Computed values

| crystal | symmetry | case | lab value | method | average volume per atom [Å3/atom] |
|---|---|---|---|---|---|
| MgRuAs | P4/nmm, no. 129 | - | - | MACE-MPA-0 (machine-learned potential) | 17.2 |
| Ge5C3 | Cm | -1% biaxial strain in the (001) plane | - | HSE | 14.1 |
| ZrSnC2 | P3m1, no. 156 | - | - | SCAN+rVV10 | 16.2 |
| Al3BP4 | R3m | - | - | PET-MAD-S 1.6 (machine-learned potential) | 18.4 |
| ZrSi3Ge4 | R3m, no. 160 | - | - | GGA-PBEsol | 22.8 |
| NaCuHgSnSe4 | I-4, no. 82 | (110) biaxial strain, ε = -2.4% | - | GGA-PBEsol | 26.3 |
| Ba2ZrSnO6 | Fm-3m, no. 225 | under an applied pressure of 1.5 GPa | - | r²SCAN+rVV10 | 14.2 |
| BaAlGaB2O7 | R3, no. 146 | +2.4% strain applied along the [11-20] axis | - | r²SCAN | 15.2 |
| VTe2 | P-6m2 | -1% biaxial strain in the (0001) plane | unstrained VTe2 (C2/m): volume = 24.47 Å³/atom (diffraction) | r²SCAN+rVV10 | 26.6 |
| AlB2P3 | P3m1, no. 156 | under an applied pressure of 7.5 GPa | - | GGA-PBEsol | 13.4 |
| ordered AlP0.25As0.75 | Pmm2, no. 25 | - | - | AM05 | 22.3 |
| Cd4SSeTe2 | I-42m, no. 121 | - | - | r²SCAN+D3(BJ)-ATM | 30.6 |
| MoPt2-type WPt2 | - | -2.25% strain applied along the [100] axis | - | BLYP | 16.1 |
| HfTiMnPd | P4mm | - | - | MACE-MPA-0 (machine-learned potential) | 15.7 |
| Fr3CsPt2H4 | Amm2, no. 38 | (100) biaxial strain, ε = +3% | - | r²SCAN+SOC | 28.7 |
| SbSBr | P3m1 | - | SbSBr (Pnma): volume = 26.01 Å³/atom (diffraction) | PET-OMat-S+D3(BJ) (machine-learned potential) | 28.0 |
| CaO | P63/mmc | - | CaO (Fm-3m): volume = 13.91 Å³/atom (diffraction) | PET-OMat-S (machine-learned potential) | 14.1 |
| Zn3Ge3P3Sb2As | Cm, no. 8 | - | - | HSE | 23.5 |
| Rb2Ga2SiGe | P-6m2 | +1% biaxial strain in the (0001) plane | - | SCAN | 30.0 |
| WGe5C6 | C222 | at 6 GPa | - | GGA-PBEsol | 11.9 |
| In4GaAlAs6 | P3m1, no. 156 | - | - | GGA-PBEsol | 26.3 |
| Ga3P2Sb | I-4m2, no. 119 | under an applied pressure of 1.5 GPa | - | PET-MAD-S 1.6+D3(BJ) (machine-learned potential) | 22.0 |
| SnPb3S3Se | R3m | - | - | r²SCAN | 26.8 |
| Pb4Ir2Pt2C3N | Fmmm, no. 69 | - | - | SG4 | 18.4 |
| Cs2PdTe2 | Immm, no. 71 | - | - | r²SCAN | 39.0 |
| periclase (magnesia) | - | - | volume = 9.28 Å³/atom (77 K, diffraction) | PBEsol+D3 | 9.3 |
| Mg2Si2PSbAs2 | C2, no. 5 | - | - | GGA-PBEsol | 24.0 |
| Nb4W3Mo2 | P-3m1, no. 164 | - | - | r²SCAN | 16.7 |
| VMoN | Imma, no. 74 | - | - | LDA | 10.8 |
| CdZn3Se3Te | Cm, no. 8 | +3% strain applied along the [001] axis | - | HSE | 26.3 |
| W2S3Te | P3m1 | -1% uniaxial strain along [11-20] | - | rVV10 | 20.2 |
| AlAsSiS | P3m1 | - | - | SCAN+rVV10 | 22.6 |